With PET-MAD-S 1.6 (machine-learned potential), we obtain for tetragonal Li4AgAuSb2 (No. 115) ((1,1) superlattice) an atomic volume of 17.9 Å³/atom. With LDA, we obtain for a 2D sheet of Ni2AsSe2 (bilayer, 180° twist, Se on top of As) a N(E) within ~0.2 eV of E_F of 0.562 states/eV per atom. With HSE06, we obtain for NiC (Cmcm) a ΔH_f of 0.61 eV atom⁻¹. Calculations on orthorhombic WPt (No. 51) with PBEsol yield a N(E) within ~0.4 eV of E_F of 0.610 states/eV per atom. With SevenNet-0 (machine-learned potential), we obtain for orthorhombic BaCaAg4 (No. 47) ((1,1) superlattice) a Hill shear modulus of 13.18 GPa, a polycrystalline Young's modulus (Hill) of 35.63 GPa, a Hill-averaged Poisson ratio of 0.351, a longitudinal wave velocity of the polycrystalline aggregate of 3.054 km/s, a shear sound speed (polycrystalline) of 1.462 km/s and an elastic Debye temperature θ_D of 162.5 K. With PET-OMat-S (machine-learned potential), we obtain for orthorhombic Ag2CuNi (No. 65) ((1,1) superlattice) a Hill shear modulus of 37.06 GPa, a polycrystalline Young's modulus (Hill) of 100.9 GPa, a highest phonon frequency at q = 0 for the cell used in the calculation of 250.8 1/cm, a Hill-averaged Poisson ratio of 0.361, a longitudinal wave velocity of the polycrystalline aggregate of 4.188 km/s and a shear sound speed (polycrystalline) of 1.953 km/s. With r²SCAN, we obtain for hexagonal ScCo3B2 (No. 191) an atomic volume of 10.0 Å³/atom. As measured, it has a volume of 10.27 Å³/atom (diffraction). Calculations on tetragonal U2BiSbTe2 (No. 115) ((1,1) superlattice) with HSE06 yield a theoretical band-gap energy of 0.00 eV. Calculations on triclinic Fe3CuBi2Sb2Te4 (No. 1) ((2,2) superlattice) with HSE06 (remark: not the ground state) yield a theoretical band-gap energy of 0.00 eV. With HSE06, we obtain for monoclinic Ni2GaSnAl (No. 10) ((1,1) superlattice) a ΔH_f of -0.44 eV atom⁻¹. Calculations on tetragonal HfTiZr2Ta4Ge4 (No. 99) ((2,2) superlattice) with r²SCAN yield a density ρ of 10.84 g cm⁻³, a mean nearest-neighbour distance of 2.745 angstrom, an a-axis length of 3.854 angstrom, a c-axis lattice parameter of 29.36 angstrom, an avg. distance from Hf to its 5 NNs of 2.792 angstrom and an avg. distance from Ti to its 5 NNs of 2.769 angstrom. With r²SCAN, we obtain for Ru2Si (Pnma) a ΔH_f of -0.40 eV atom⁻¹. Calculations on cubic LiCo2Si (No. 225) with PBEsol yield a N(E) within ~0.4 eV of E_F of 0.754 states/eV per atom, a Hill shear modulus of 127.3 GPa, a polycrystalline Young's modulus (Hill) of 312.6 GPa, a C11 of 335.6 GPa, a C12 of 119.2 GPa and a C44 of 141.9 GPa. With HSE06, we obtain for tetragonal PdCu3 (No. 139) a N(E) within ~0.4 eV of E_F of 0.229 states/eV per atom. Calculations on Sc2NiRuGa2 (Pmma) (1 + 1 superlattice) with SevenNet-l3i5 (machine-learned potential) yield a bulk modulus of 119 GPa. With HSE06+D3(BJ), we obtain for trigonal TaNbS4 (No. 156) ((4,4) superlattice) a ΔH_f of -1.27 eV atom⁻¹.